Computed values

According to r2SCAN, orthorhombic LaMg₄Cu₂ (Cmmm) has a mean atomic volume of 21.6 Å³ per atom.
At the r2SCAN level, Mg4Cu2In3 (C2/m) shows a mean atomic volume of 20.0 Å³ per atom.
At the r2SCAN level, cubic BaCaZrSnO₆ (F4̄3m) shows a mean atomic volume of 13.9 Å³ per atom.
At the r2SCAN+rVV10 level, monoclinic Rb₄CuAgAs₂ (C2/m) shows a mean atomic volume of 31.1 Å³ per atom.
At the r2SCAN level, La2RuCu (P21/m) shows a mean atomic volume of 24.1 Å³ per atom.
According to r2SCAN, tetragonal Sc₅GaAl₂ (I4/mcm) has a mean atomic volume of 21.0 Å³ per atom.
According to r2SCAN, trigonal BaTiIrO₆ (P312) has a mean atomic volume of 14.9 Å³ per atom.
At the r2SCAN level, cubic Sc₂CoZn (Fm3̄m) shows a mean atomic volume of 17.1 Å³ per atom.
According to r2SCAN+U, rhombohedral MgNiFe₄O₈ (R3m) has a mean atomic volume of 10.6 Å³ per atom.
According to r2SCAN+rVV10, NaPu3Br8 (R-3m) has a mean atomic volume of 33.5 Å³ per atom.
According to r2SCAN, cubic Ca₆Si₂O (Fm3̄m) has a mean atomic volume of 24.1 Å³ per atom.
According to r2SCAN+U, triclinic RaFe₂F₇ (P1̄) has a mean atomic volume of 14.0 Å³ per atom.
At the r2SCAN+U level, trigonal Sr₃CuFe₂O₉ (P3̄m1) shows a mean atomic volume of 11.3 Å³ per atom.
At the r2SCAN level, Mg2WCo5B2 (P4/mbm) shows a mean atomic volume of 11.0 Å³ per atom.
According to r2SCAN, orthorhombic Ta₃Rh₂Pt₃ (Immm) has a mean atomic volume of 15.6 Å³ per atom.
At the r2SCAN+rVV10 level, trigonal RbTlMgCl₆ (P312) shows a mean atomic volume of 30.1 Å³ per atom.
At the r2SCAN level, tetragonal Mg₂TiRh₄Ga (P4/mmm) shows a mean atomic volume of 14.2 Å³ per atom.
At the r2SCAN level, tetragonal CaLaPd₅Si₂ (P4/mmm) shows a mean atomic volume of 18.0 Å³ per atom.
According to r2SCAN, triclinic CuMnSe₂ (P1) has a mean atomic volume of 20.2 Å³ per atom.
According to r2SCAN, trigonal palladium(II,IV) fluoride (PdF₃) (P321) has a mean atomic volume of 14.2 Å³ per atom. Measurements on PdF3 (P321) find a volume of 13.03 Å³/atom (diffraction).
At the r2SCAN+rVV10 level, C2H8N10O2 (P21/c) shows a mean atomic volume of 8.3 Å³ per atom.
According to r2SCAN, monoclinic Cs₂AlP₃O₁₀ (P2₁/c) has a mean atomic volume of 16.4 Å³ per atom.
At the r2SCAN+rVV10 level, BaPt2BiSb (P21/m) shows a mean atomic volume of 24.9 Å³ per atom.
At the r2SCAN+rVV10 level, orthorhombic Ba₅GeBi₂ (Pnma) shows a mean atomic volume of 41.8 Å³ per atom.